DFT results

orthorhombic RuP [Pnma]
functional: GGA-PBE
volume per atom: 13.6 Å^3/atom

cubic Sr2CrVO6 [Fm-3m]
functional: r2SCAN+rVV10
volume per atom: 11.2 Å^3/atom

cubic KPd3Si [Pm-3m]
functional: GGA-PBE
volume per atom: 20.6 Å^3/atom

TaNiPt [Ama2]
functional: r²SCAN
volume per atom: 14.6 Å^3/atom

cubic Mg3NF3 [Pm-3m]
functional: HSE
volume per atom: 10.7 Å^3/atom
experiment: volume = 10.71 Å³/atom (diffraction)

tetragonal LaRh2Si2 [I4/mmm]
functional: GGA-PBEsol
volume per atom: 17.1 Å^3/atom

LiMnSb [F-43m]
functional: r2SCAN+rVV10
volume per atom: 22.1 Å^3/atom

orthorhombic RbVBr3 [C2221]
functional: r2SCAN+rVV10
volume per atom: 29.1 Å^3/atom
experiment: RbVBr3 (P63/mmc): volume = 29.85 Å³/atom (diffraction)

cubic TmPt4Tl [F-43m]
functional: r²SCAN
volume per atom: 18.2 Å^3/atom

monoclinic NiMnFeF6 [Cm]
functional: r2SCAN+U
volume per atom: 12.4 Å^3/atom

hexagonal TiRhAs [P-62m]
functional: r2SCAN+rVV10
volume per atom: 14.9 Å^3/atom
experiment: TiRhAs (Pnma): volume = 14.88 Å³/atom (diffraction)

pyrite-type PtO2
functional: r2SCAN+rVV10
volume per atom: 9.8 Å^3/atom

monoclinic Eu2ZnH4I2 [C2]
functional: r²SCAN
volume per atom: 21.5 Å^3/atom

monoclinic Rb5Pb2Cr4O8 [Cm]
functional: r2SCAN+rVV10
volume per atom: 23.2 Å^3/atom

hexagonal KBaAs [P63/mmc]
functional: r2SCAN+rVV10
volume per atom: 33.3 Å^3/atom

Be3Mn3S2O12 [Ia-3d]
functional: r2SCAN+U
volume per atom: 8.6 Å^3/atom

monoclinic Sr4Mn7As6Se2 [Cm]
functional: r2SCAN+rVV10
volume per atom: 24.0 Å^3/atom

monoclinic Al(OH)3 [Cc]
functional: r2SCAN+D4
volume per atom: 6.7 Å^3/atom
experiment: Al(OH)3 (P21/c): volume = 7.39 Å³/atom (diffraction)

cubic CsCo2H4 [F-43m]
functional: r²SCAN
volume per atom: 16.4 Å^3/atom

CrTiO3 [R3c]
functional: HSE
volume per atom: 10.1 Å^3/atom

hexagonal Na5Hg3 [P63/mcm]
functional: GGA-PBE
volume per atom: 29.1 Å^3/atom

tetragonal KHg2 [I4/mmm], no spin
functional: r²SCAN
volume per atom: 31.1 Å^3/atom
experiment: KHg2 (Imma): volume = 30.55 Å³/atom (diffraction)

tetragonal Li2Mn3Te4 [I-42m]
functional: HSE
volume per atom: 30.0 Å^3/atom

CdMnWI7 [C2]
functional: r2SCAN+U+rVV10
volume per atom: 36.6 Å^3/atom

orthorhombic RuI3 [Pmmn], no spin
functional: r2SCAN+rVV10
volume per atom: 33.1 Å^3/atom

tetragonal Pu2RuHg [P4/mmm]
functional: GGA-PBE
volume per atom: 22.6 Å^3/atom

Li4Ba2PbO6 [P21/m]
functional: r²SCAN
volume per atom: 13.8 Å^3/atom

triclinic K2Ba4W2O11 [P1]
functional: r²SCAN
volume per atom: 17.4 Å^3/atom

RbAgTa2O6 [R3]
functional: r²SCAN
volume per atom: 16.6 Å^3/atom

CaFe2O4 [R-3]
functional: r2SCAN+U
volume per atom: 14.9 Å^3/atom

orthorhombic DyGaSb2 [Cmcm]
functional: r²SCAN
volume per atom: 26.2 Å^3/atom

hexagonal BaPtO3 [P63/mmc]
functional: GGA-PBE
volume per atom: 15.8 Å^3/atom